[AM05] PbZrN2 (R-3m): calculated band gap = 0.15 eV
[HSE12s] Mg2ZnSb2 (Ibam): calculated band gap = 0.00 eV
[LDA] wurtzite-derived Mg2PN3, uniaxial strain ε = +1.5% along [001]: calculated band gap = 3.75 eV; vs measured: unstrained Mg2PN3 (Cmc21): band gap = 5.3 eV (powder, N K-edge X-ray emission and absorption spectroscopy)
[HSE] SrPbCl6 (R-3): calculated band gap = 2.69 eV